Computed values

[CHGNet 0.3.0 (machine-learned potential)] MgO in Fm-3m: shear modulus (Hill average) = 78.27 GPa, Young's modulus (Hill average) = 194.7 GPa, elastic constant C11 = 214.6 GPa, elastic constant C12 = 82.65 GPa, elastic constant C44 = 87.73 GPa, Poisson's ratio (Hill average) = 0.244 [measured: shear modulus = 128 GPa (recommended reference value G0, fully dense), Young's modulus = 332 GPa (298 K, Irtran 5), C11 = 297.1 GPa (rock salt, single crystal, 293 K), C12 = 95.36 GPa (single crystal, 298 K), C44 = 155 GPa (periclase, single crystal, 298 K, adiabatic), Poisson's ratio = 0.185 (isotropic average of measured elastic constants)]